Calculated properties

* ordered MoS0.25Se1.75 (#156), +2% equibiaxial strain in (0001): r2SCAN+D3(BJ) εzz (z normal to the (0001) plane) -0.796 %
* PtPdBr4 (#7): DFT (LDA) (remark: doubtful) electron effective mass m* 0.32 mₑ
* ZnInSiN3 (#9), biaxially strained by +2.4% in the (001) plane, cell otherwise fixed: DFT-PBEsol electron effective mass m* 0.21 mₑ
* VTa3O10 (#6), under an applied pressure of 9 GPa: DFT-HSE06 computed smallest direct gap 2.920 eV
* sodium peroxide (NaO) (#71): DFT-r2SCAN harmonic mean of the directional hole effective masses 2.755 mₑ
* YAl3O6 (C2/m): DFT-r2SCAN lattice parameter a 10.68 Å, lattice constant b 3.255 Å, c 6.862 Å, mass density 3.889 g/cm^3, average nearest-neighbor distance ⟨dNN⟩ 1.830 Å, conventional unit-cell parameter β 107.8 deg
* B6N5As (#155), under an applied pressure of 3 GPa: HSE06@PBE computed smallest direct gap 2.476 eV
* CoSb6Se2 (#189): DFT (LDA) E_form 0.12 eV atom⁻¹
* pyrite cobalt disulfide: AM05 near-Fermi-level density of states (DOS, window half-width ≈ 0.4 eV) 0.748 states/eV per atom, highest spin moment of any atom 0.000 μ_B [measured: ordered moment 0.85 μB (for Co, neutron diffraction)]
* FeRuCo2Ni2 (Pm), +2% uniaxial strain along [010]: DFT-PBE magnetization M 1.14 μ_B/atom
* zinc-blende gallium arsenide, +0.75% equibiaxial strain in (110): DFT (LDA) average volume per atom 22.5 A^3/atom [measured: unstrained GaAs (F-43m): volume 22.59 Å³/atom (diffraction)]
* germanium (Ge) (#63): Tersoff (force field) isotropic shear modulus μ (Hill approximation) 32.22 GPa, aggregate Young's modulus Y (VRH) 82.52 GPa, Poisson's ratio (Hill) 0.280, Vickers hardness (empirical model) 4.866 GPa, polycrystalline longitudinal elastic wave velocity vl 4.682 km/s, aggregate shear-wave velocity VS 2.586 km/s [measured: Ge (Fd-3m): shear modulus 53.82 GPa (298 K, quasi-isotropic), Young's modulus 132 GPa, Poisson's ratio 0.27 (298 K), longitudinal speed of sound 5.41 km/s; Ge (cubic, Fd-3m): transverse speed of sound 3.2 km/s; Ge (diamond, Fd-3m): Vickers hardness 780 kgf/mm²]
* MnBaSb2 (#139), under uniaxial strain of +0.5% in the [110] direction: SevenNet-l3i5 (machine-learned potential) E_strained − E_unstrained 0.107 meV per atom, σ_uniaxial (tensile > 0) 0.225 GPa
* AgCu5I6 (Pm), -0.75% uniaxial strain along [010]: DFT-PBE computed smallest direct gap 1.050 eV
* PtTaS4, 2D slab: PET-MAD-S 1.6 (machine-learned potential) lowest zone-center optical phonon frequency (negative if imaginary) -119.2 1/cm
* chromium(II) iodide (CrI2) (#4), under uniaxial strain of -3% in the [100] direction: DFT (LDA) (remark: doubtful: the gap is so narrow that the bands may be crossed or inverted) computed band gap Eg 0.07 eV
* aluminum nitride (AlN) (#194): HSE06@PBE computed band gap Eg 2.93 eV [measured: AlN (wurtzite, P63mc): band gap 6.02 eV (298 K)]
* ZnCdMgO3 (#8), [010]–[001] shear strain: +3%: HSE03 computed smallest direct gap 2.185 eV
* MnRb2Se2 (#72), +1.2% equibiaxial strain in (100): DFT-PBE magnetization M 1.00 μ_B/atom
* InPb2SbO6 (#123): PET-MAD-S 1.6 (machine-learned potential) (remark: without LO-TO splitting) top zone-centre optical mode 735 1/cm
* ordered AlAs0.5Sb0.5 (#115): RPBE+D3 (remark: without LO-TO splitting) top zone-centre optical mode 357 1/cm
* yttrium tantalate (YTaO4) (#125): DFT (LDA) electron effective mass m* 2.86 mₑ
* BeGeAs2 (#160): PBEsol+D3(BJ) (remark: doubtful: it includes the strain energy of another functional's geometry) E_form -0.06 eV atom⁻¹
* Au5Cu3 (#139), under uniaxial strain of -2.4% in the [110] direction: WC near-Fermi-level density of states (DOS, window half-width ≈ 0.2 eV) 0.276 states/eV per atom
* β-V2N (P-31m): DFT-PBEsol near-Fermi-level density of states (DOS, window half-width ≈ 0.2 eV) 0.547 states/eV per atom
* fcc nickel: DFT-PBE average volume per atom 10.9 A^3/atom [measured: volume 10.94 Å³/atom (293 K, diffraction)]
* In2NP (P3m1): DFT-PBEsol mass density 5.662 g/cm^3, average nearest-neighbor distance ⟨dNN⟩ 2.266 Å, lattice parameter a 3.818 Å, c 6.378 Å, mean first-shell distance at the In site 2.250 Å
* AuSbAsI (#156), under an applied pressure of 2 GPa: rSCAN near-Fermi-level density of states (DOS, window half-width ≈ 0.4 eV) 0.440 states/eV per atom
* Bi2SeTe2, 2D slab: DFT-PBEsol (remark: without LO-TO splitting) top zone-centre optical mode 159 1/cm
* Sn3NiCsO8 (#8): DFT-r2SCAN highest spin moment of any atom 1.070 μ_B
* Ru2PbCaO6 (#123): MACE-MPA-0 (machine-learned potential) E_form -1.42 eV atom⁻¹
* silica (SiO2) (#46), -1.2% equibiaxial strain in (001): Tersoff (force field) E_strained − E_unstrained 2.151 meV per atom, average in-plane stress (tensile positive) -1.531 GPa